[PBE+D3(BJ)] VPtTe4 (C2/m), -1.5% uniaxial strain along [001]: a = 13.13 angstrom, unit-cell edge length b = 3.833 angstrom, unit cell dimension c = 6.762 angstrom, density = 8.554 g cm⁻³, mean nearest-neighbour distance = 2.691 angstrom, minimum first-shell distance around Te = 2.685 angstrom
[GGA-PBEsol] trigonal Mo7CrN8 (#156), +2.4% biaxial strain in the (0001) plane: a = 5.788 angstrom, unit cell dimension c = 5.480 angstrom, density = 8.727 g cm⁻³, mean nearest-neighbour distance = 2.108 angstrom, minimum first-shell distance around Cr = 2.046 angstrom, d_max from Cr to its first coordination shell = 2.192 angstrom
[r2SCAN meta-GGA] tetragonal SrPbTi2O6 (#123), -3% biaxial strain in the (001) plane: a = 3.808 angstrom, unit cell dimension c = 8.042 angstrom, density = 6.929 g cm⁻³, mean nearest-neighbour distance = 2.083 angstrom, minimum first-shell distance around Pb = 2.692 angstrom, d_max from Pb to its first coordination shell = 2.801 angstrom
[r2SCAN meta-GGA] cubic Ag2LiScCl6 (#225), at 6 GPa: a = 9.325 angstrom, density = 3.934 g cm⁻³, mean nearest-neighbour distance = 2.494 angstrom, minimum first-shell distance around Sc = 2.383 angstrom, d_max from Sc to its first coordination shell = 2.383 angstrom, relative change in volume ΔV/V_0 = -11.68 %
[r2SCAN meta-GGA] orthorhombic SrGa2Se4 (#66), -1.2% biaxial strain in the (010) plane: a = 6.218 angstrom, unit-cell edge length b = 11.06 angstrom, unit cell dimension c = 10.91 angstrom, density = 4.806 g cm⁻³, mean nearest-neighbour distance = 2.521 angstrom, minimum first-shell distance around Ga = 2.397 angstrom
[GGA-PBE] trigonal ordered In0.625Al0.375N (#156): a = 3.399 angstrom, unit cell dimension c = 22.34 angstrom, density = 5.701 g cm⁻³, mean nearest-neighbour distance = 2.017 angstrom
[GGA-PBEsol] orthorhombic CoNiGeSi (#26), +0.75% uniaxial strain along [010]: a = 3.195 angstrom, unit-cell edge length b = 5.865 angstrom, unit cell dimension c = 5.240 angstrom, density = 7.385 g cm⁻³, mean nearest-neighbour distance = 2.285 angstrom, minimum first-shell distance around Ni = 2.273 angstrom
[GGA-PBE] orthorhombic Lu2Cr4Si3P2 (#72): a = 7.579 angstrom, unit-cell edge length b = 16.16 angstrom, unit cell dimension c = 5.062 angstrom
[GGA-PBE] Z-phase NbCrN, -1.5% biaxial strain in the (001) plane: a = 2.979 angstrom, unit cell dimension c = 7.431 angstrom, density = 8.003 g cm⁻³, mean nearest-neighbour distance = 2.074 angstrom, minimum first-shell distance around N = 2.048 angstrom, d_max from N to its first coordination shell = 2.347 angstrom [observed: unstrained NbCrN (P4/nmm): a = 3.029, c = 7.36 Å (powder X-ray diffraction)]
[GGA-PBEsol] tetragonal NaLaTi2O6 (#121), -0.75% uniaxial strain along [001]: a = 5.417 angstrom, unit cell dimension c = 7.738 angstrom, density = 5.172 g cm⁻³, mean nearest-neighbour distance = 2.050 angstrom, minimum first-shell distance around Ti = 1.935 angstrom, d_max from Ti to its first coordination shell = 1.950 angstrom
[GGA-PBE] WMoN2 (P3m1), -0.5% uniaxial strain along [11-20]: a = 2.940 angstrom, unit cell dimension c = 6.363 angstrom, density = 10.77 g cm⁻³, mean nearest-neighbour distance = 1.995 angstrom, minimum first-shell distance around Mo = 2.003 angstrom, d_max from Mo to its first coordination shell = 2.059 angstrom
[GGA-PBEsol] trigonal Pb3S2Se (#164), -0.75% uniaxial strain along [0001]: a = 4.232 angstrom, unit cell dimension c = 10.26 angstrom, density = 7.983 g cm⁻³, mean nearest-neighbour distance = 2.969 angstrom, minimum first-shell distance around Pb = 2.955 angstrom, d_max from Pb to its first coordination shell = 3.034 angstrom
[GGA-PBEsol] hexagonal ordered Zr0.5Ti0.5N (#187), +0.75% biaxial strain in the (0001) plane: a = 3.071 angstrom, unit cell dimension c = 5.239 angstrom, density = 6.486 g cm⁻³, mean nearest-neighbour distance = 2.185 angstrom, minimum first-shell distance around N = 2.166 angstrom, d_max from N to its first coordination shell = 2.244 angstrom
[GGA-PBE] LiTl2Bi3Se6 (C2/m), -0.75% biaxial strain in the (010) plane: a = 14.62 angstrom, unit-cell edge length b = 4.287 angstrom, unit cell dimension c = 12.28 angstrom, density = 7.346 g cm⁻³, mean nearest-neighbour distance = 2.973 angstrom, minimum first-shell distance around Tl = 3.189 angstrom
[PBE+D3(BJ)] tetragonal LuCuF2Cl2 (#99): a = 3.663 angstrom, unit cell dimension c = 7.794 angstrom, density = 5.515 g cm⁻³, mean nearest-neighbour distance = 2.302 angstrom
[GGA-PBE] tetragonal BaMnSb2 (#139), +0.75% uniaxial strain along [110]: a = 4.482 angstrom, unit cell dimension c = 24.56 angstrom, density = 5.867 g cm⁻³, mean nearest-neighbour distance = 3.056 angstrom, minimum first-shell distance around Mn = 2.739 angstrom, d_max from Mn to its first coordination shell = 2.739 angstrom [observed: unstrained BaMnSb2 (I4/mmm): a = 4.53, c = 24.34 Å (diffraction)]
[rev-vdW-DF2] orthorhombic BiCoO2S (#25), at 4.5 GPa: a = 3.433 angstrom, unit-cell edge length b = 4.196 angstrom, unit cell dimension c = 4.840 angstrom, density = 7.905 g cm⁻³, mean nearest-neighbour distance = 2.042 angstrom
[GGA-PBEsol] BaZn2Sn2 (P4/nmm), -1% biaxial strain in the (001) plane: a = 4.686 angstrom, unit cell dimension c = 11.24 angstrom, density = 6.798 g cm⁻³, mean nearest-neighbour distance = 2.881 angstrom, minimum first-shell distance around Zn = 2.652 angstrom, d_max from Zn to its first coordination shell = 2.802 angstrom [observed: unstrained BaZn2Sn2 (P4/nmm): a = 4.746, c = 11.33 Å (powder X-ray diffraction); unstrained BaZn2Sn2 (CaBe2Ge2 type, P4/nmm): density 6.63 g/cm³ (measured density)]
[GGA-PBE] C15 TaCo2: a = 6.718 angstrom, density = 13.09 g cm⁻³, mean nearest-neighbour distance = 2.512 angstrom [observed: a = 6.72 Å (MgCu2 type (C15)); TaCo2 (α, MgZn2 type, P63/mmc): density 12.73 g/cm³ (X-ray density, X-ray diffraction)]
[GGA-PBE] monoclinic ordered Ta0.5Nb0.5MoAs2 (#6), -2.4% biaxial strain in the (001) plane: a = 5.971 angstrom, unit-cell edge length b = 3.372 angstrom, unit cell dimension c = 6.686 angstrom, density = 9.441 g cm⁻³, mean nearest-neighbour distance = 2.542 angstrom, minimum first-shell distance around Ta = 2.565 angstrom
[GGA-PBE] trigonal Y3Sc2AlN6 (#156), -1% biaxial strain in the (0001) plane: a = 3.268 angstrom, unit cell dimension c = 16.12 angstrom, density = 5.210 g cm⁻³, mean nearest-neighbour distance = 2.293 angstrom, minimum first-shell distance around Y = 2.375 angstrom, d_max from Y to its first coordination shell = 2.388 angstrom
[r2SCAN meta-GGA] Ir2Pt2GeSi3 (Pm), +2% uniaxial strain along [100]: a = 5.591 angstrom, unit-cell edge length b = 3.565 angstrom, unit cell dimension c = 6.076 angstrom, density = 12.77 g cm⁻³, mean nearest-neighbour distance = 2.415 angstrom, minimum first-shell distance around Ir = 2.389 angstrom
[GGA-PBEsol] orthorhombic ordered GaAs0.5Sb0.5 (#31): a = 4.167 angstrom, unit-cell edge length b = 8.356 angstrom, unit cell dimension c = 5.866 angstrom, density = 5.465 g cm⁻³, mean nearest-neighbour distance = 2.496 angstrom
[GGA-PBEsol] ordered CrI0.5Br2.5, two-dimensional structure: a = 6.324 angstrom, unit-cell edge length b = 11.16 angstrom, mean nearest-neighbour distance = 2.503 angstrom, thickness d from the bottommost to the topmost atom = 3.034 angstrom, minimum first-shell distance around Cr = 2.477 angstrom, d_max from Cr to its first coordination shell = 2.668 angstrom